Computed values

hexagonal MgLaTl (space group P-62m) by GGA-PBE -> density of states within about 0.4 eV of the Fermi energy 0.516 states/eV per atom, shear modulus (VRH average) 30.58 GPa, polycrystalline Young's modulus (Hill) 75.13 GPa, elastic stiffness constant C11 77.04 GPa, elastic stiffness constant C12 25.32 GPa, elastic stiffness constant C13 32.40 GPa
1T-NbS2 (space group P-3m1), Br substituting for S, under +1% of biaxial strain in the (0001) plane, 1 in 18 by r²SCAN+rVV10 -> density of states within about 0.4 eV of the Fermi energy 0.372 states/eV per atom
trigonal Ti3Mo3Al2C4 (space group P3m1), Mn(Mo) (site 1 of 3), 11.1% Mn by GGA-PBE -> density of states within about 0.4 eV of the Fermi energy 0.450 states/eV per atom, electron spin polarization in an energy window around EF 0.06 %, total spin magnetic moment of the cell 2.412 μB, largest atomic spin magnetic moment 2.354 μB
trigonal Sc3CuRu2 (space group P-3m1) by r²SCAN -> density of states within about 0.4 eV of the Fermi energy 0.474 states/eV per atom
B2 YAu (space group Pm-3m) by GGA-PBE -> density of states within about 0.4 eV of the Fermi energy 0.682 states/eV per atom, ħω_p (directional average) 5.215 eV, bulk resistivity × MFP, directional mean 12.50 10⁻¹⁶ Ω m²
Au (space group Fm-3m) by GGA-PBEsol -> density of states within about 0.4 eV of the Fermi energy 0.305 states/eV per atom, ħω_p (directional average) 8.878 eV, bulk resistivity × MFP, directional mean 8.459 10⁻¹⁶ Ω m²; vs lab value: plasma energy = 9.03 eV (Drude fit by eye to infrared optical constants)
rhombohedral RhPt (space group R-3m) by LDA (VWN) -> density of states within about 0.4 eV of the Fermi energy 1.544 states/eV per atom
Hf2ZrNb2S10, 2D form by r²SCAN+SOC -> density of states within about 0.4 eV of the Fermi energy 0.292 states/eV per atom
trigonal MoSi3C4 (space group P3m1) by PW91 (remark: doubtful: the average over energy may be far from the value at the Fermi level itself, and can even change the other way) -> density of states within about 0.4 eV of the Fermi energy 0.311 states/eV per atom
MnP-type platinum monosilicide, Al(Si), 25% Al by r²SCAN -> density of states within about 0.4 eV of the Fermi energy 0.197 states/eV per atom
Th2Zn (space group I4/mcm) by WC -> density of states within about 0.4 eV of the Fermi energy 1.168 states/eV per atom
trigonal Ga2NAs (space group P3m1), neutral V(Ga) (4-fold site), 36-atom cell by GGA-PBEsol -> density of states within about 0.4 eV of the Fermi energy 0.151 states/eV per atom
tetragonal LaY3Al8 (space group P-4m2), neutral La(Y) (next to 12 Al and 4 Y), 24-atom cell by GGA-PBE -> density of states within about 0.4 eV of the Fermi energy 0.536 states/eV per atom
Cu3Au-type PtNi3, Pd(Pt), 1 in 8 by GGA-PBE -> density of states within about 0.4 eV of the Fermi energy 1.531 states/eV per atom, electron spin polarization in an energy window around EF -55.04 %, total spin magnetic moment of the cell 18.94 μB, largest atomic spin magnetic moment 0.701 μB
TiMoTe4 (space group P-6m2), V substituting for Mo, 1 in 4 by GGA-PBEsol -> density of states within about 0.4 eV of the Fermi energy 0.562 states/eV per atom
Ta3V3AsP5 (space group Cm) by GGA-PBEsol -> density of states within about 0.4 eV of the Fermi energy 0.327 states/eV per atom